Computed values

Task: estimate the the RPA on the volume (on r2SCAN's orbitals) result for rhombohedral dibismuth tritelluride [#166].
Answer: V_RPA 34.34 A^3/atom
In experiments on Bi2Te3 (R-3m), the volume is 33.95 Å³/atom (diffraction).